Pt7Al3 (C2/m) / MACE-MPA-0 (machine-learned potential) / enthalpy of formation: -0.79 eV atom⁻¹
tetragonal Ba5SrLa2Cd8 (I4/mmm) / r2SCAN+SOC (remark: doubtful: it includes the strain energy of another functional's geometry) / enthalpy of formation: -0.35 eV atom⁻¹
BaBi2O6 (P-31m) / LDA (remark: doubtful: it includes the strain energy of another functional's geometry) / enthalpy of formation: -1.67 eV atom⁻¹
trigonal Mg2Cu (P-3m1) / r2SCAN / enthalpy of formation: 0.13 eV atom⁻¹; vs expt.: Mg2Cu (Fddd): formation enthalpy = -26.4 kJ/mol (powder, solution calorimetry in liquid tin)
Sn3Mg2SeTe4 (R3m) / r2SCAN (remark: doubtful: it includes the strain energy of another functional's geometry) / enthalpy of formation: -0.56 eV atom⁻¹
monoclinic ScAg3As2O8 (C2/m) / PBEsol / enthalpy of formation: -1.33 eV atom⁻¹
orthorhombic Ta2Mn3Al (Cmmm) / PET-OMat-S (machine-learned potential) / enthalpy of formation: -0.28 eV atom⁻¹
rhombohedral Ag6Si (R-3m) / PBEsol / enthalpy of formation: 0.09 eV atom⁻¹
monoclinic Sr2Ge3O8 (C2/m) / PBEsol / enthalpy of formation: -2.25 eV atom⁻¹
tetragonal MoRu4Ge3 (I4/mmm) / GAM / enthalpy of formation: -0.35 eV atom⁻¹
tetragonal V2Ir3Hg (P4/mmm) / optB88-vdW (remark: doubtful: it includes the strain energy of another functional's geometry) / enthalpy of formation: -0.39 eV atom⁻¹
triclinic Cu2ZnGeTe3Se (P1), P1 ordered phase, 42% dissimilar pairs / r2SCAN / enthalpy of formation: -0.27 eV atom⁻¹
WMn2AlB4 (Pmmm) / r2SCAN (remark: doubtful) / enthalpy of formation: -0.33 eV atom⁻¹
Ba2Zn2Se3S (C2/m) / HSE06 / enthalpy of formation: -1.49 eV atom⁻¹
CrV3C2N2 (P-6m2) / r2SCAN (remark: doubtful) / enthalpy of formation: -0.58 eV atom⁻¹
hexagonal Fe6CoNi (P-6m2) / PBEsol / enthalpy of formation: 0.03 eV atom⁻¹
monoclinic YLiGa (C2/m) / r2SCAN+rVV10 / enthalpy of formation: -0.45 eV atom⁻¹
tetragonal Ir3Au (I4/mmm) / MACE-MPA-0 (machine-learned potential) / enthalpy of formation: 0.35 eV atom⁻¹
trigonal NbMoSi2C4 (P3m1) / MACE-MPA-0 (machine-learned potential) / enthalpy of formation: 0.11 eV atom⁻¹
tetragonal Zr4NiCu (I422) / SevenNet-l3i5 (machine-learned potential) / enthalpy of formation: -0.22 eV atom⁻¹
orthorhombic Cu3Ta13 (Amm2) / PET-MAD-S 1.6 (machine-learned potential) / enthalpy of formation: 0.09 eV atom⁻¹
Hg4SnSe2Te3 (R3m) / rSCAN (remark: doubtful: it includes the strain energy of another functional's geometry) / enthalpy of formation: -0.13 eV atom⁻¹
tetragonal Hf5Fe4Ga (P4/mmm) / PBEsol / enthalpy of formation: -0.37 eV atom⁻¹
rhombohedral PbZn3S3Te (R3m) / PBEsol / enthalpy of formation: -0.54 eV atom⁻¹
V2AlC MAX phase / MACE-MPA-0 (machine-learned potential) / enthalpy of formation: -0.54 eV atom⁻¹; vs expt.: formation enthalpy = -188.3 kJ/mol (298 K, from measured equilibrium temperature)
Al2In6P2Sb5As (Cm) / MS-B86bl (remark: doubtful: it includes the strain energy of another functional's geometry) / enthalpy of formation: -0.15 eV atom⁻¹
rhombohedral Ge5Se6 (R-3m) / rev-vdW-DF2 / enthalpy of formation: -0.23 eV atom⁻¹
Mg2Y2Rh4SnSi3 (C2/m), P-1 order with 46% unlike pairs / PBEsol / enthalpy of formation: -0.85 eV atom⁻¹
trigonal VTaCSe2 (P3m1) / rVV10 / enthalpy of formation: -0.66 eV atom⁻¹
tetragonal FeSi5 (I4/mcm) / PET-OMat-S (machine-learned potential) / enthalpy of formation: 0.03 eV atom⁻¹
Au2AsSe (R-3m) / RPA@r2SCAN / enthalpy of formation: 0.16 eV atom⁻¹
monoclinic Ag2CuIn9 (C2/m) / PET-OMat-S (machine-learned potential) (remark: doubtful: it relaxed to a cell whose proportions differ from the given one's by over 8%) / enthalpy of formation: 0.06 eV atom⁻¹